Calculated properties

Calculations on α-bismuth ferrite with r²SCAN+rVV10 yield a polycrystalline shear modulus G of 43.3 GPa, an effective isotropic Young modulus Y of 116 GPa, a polycrystalline Poisson's ratio ν of 0.341, a c11 of 238 GPa, a c12 of 134 GPa and a c13 of 59.1 GPa. In experiments on BiFeO3 (R3c), the C11 is 215 GPa (by acoustic pump-probe spectroscopy, on a single crystal).
Calculations on B1 ytterbium arsenide with r²SCANh yield a lattice parameter along the a axis of 5.800 Å. Experimentally, YbAs (Fm-3m) has a = 5.698 Å (NaCl type).
Calculations on EuIr2Si2 (space group I4/mmm) with r²SCANh yield a lattice parameter along the a axis of 4.099 Å and a c-axis lattice parameter of 10.195 Å. Experimentally, EuIr2Si2 (I4/mmm) has a = 4.066, c = 10.022 Å (10 K, synchrotron powder diffraction).
With PBE0, we obtain for Na2ZnSn2S6 (space group Fdd2) an E_form of -0.82 eV/atom.
Calculations on LiBaB9O15 (space group R-3c) with HSE06 hybrid DFT yield a computed band gap of 7.40 eV.
With vdW-DF3-opt2, we obtain for MoPt2-type VPt2 a cell volume per atom of 14.4 Å³/atom. In the lab, it shows a volume of 14.39 Å³/atom (diffraction).
Calculations on niobium tin carbide MAX phase with MS2 yield a lattice parameter along the a axis of 3.247 Å and a c-axis lattice parameter of 13.851 Å. When it is measured, a = 3.227, c = 13.874 Å (synchrotron powder X-ray diffraction).
With optB88-vdW, we obtain for fcc calcium (space group Fm-3m, no. 225) a B0 of 17 GPa. Experiment gives it a bulk modulus of 18.263 GPa (298 K, isothermal).
With optB86b-vdW, we obtain for fluorite CdF2 (space group Fm-3m) a P-wave velocity of 4.81 km s⁻¹, a vT of 2.19 km s⁻¹ and a characteristic Debye temperature Θ of 304 K. When it is measured, the longitudinal speed of sound is 4.829 km/s (fluorite, 295 K, Hill average of single-crystal constants, ultrasonic pulse), the transverse speed of sound is 2.26 km/s (fluorite, 295 K, Hill average of single-crystal constants, ultrasonic pulse) and the Debye temperature is 337 K (fluorite, from elastic constants).
With vdW-DF3-opt2, we obtain for stibnite antimony trisulfide (space group Pnma, no. 62) a cell volume per atom of 24.2 Å³/atom. As measured, it has a volume of 24.25 Å³/atom (173 K, diffraction).
Calculations on magnesium antimonide (space group P-3m1, no. 164) with optB88-vdW yield an E_form of -0.44 eV/atom. In the lab, it shows a formation enthalpy of -240 kJ/mol (298 K, thermochemical tables).
Calculations on rocksalt titanium carbide (space group Fm-3m, no. 225) with r²SCAN+D4 yield a B0 of 267 GPa. As measured, it has a bulk modulus of 242.2 GPa (NaCl structure, from elastic constants).
With SCAN, we obtain for Li2ZnSnSe4 (space group Pc) a lattice parameter along the a axis of 6.720 Å, a b-axis lattice constant of 7.048 Å, a c-axis lattice parameter of 10.701 Å and a lattice parameter β of 128.86 deg. In the lab, Li2ZnSnSe4 (Pc) shows a = 6.685, b = 7.03 Å (single crystal, 296 K, single-crystal X-ray diffraction, on the paper's own axes).
With r²SCANh, we obtain for cubic cadmium selenide (space group F-43m, no. 216) a c33 of 64.6 GPa, a c44 of 22.9 GPa and a c66 of 22.9 GPa.
With BEEF-vdW, Reuss's bound, as under hydrostatic pressure, we obtain for 2H-molybdenum diselenide (space group P6_3/mmc, no. 194) a B0 of 13 GPa. In experiments on MoSe2 (P63/mmc), the bulk modulus is 45.7 GPa.
With HSE06 hybrid DFT, we obtain for otavite (cadmium carbonate) (space group R-3c, no. 167) a computed band gap of 4.67 eV.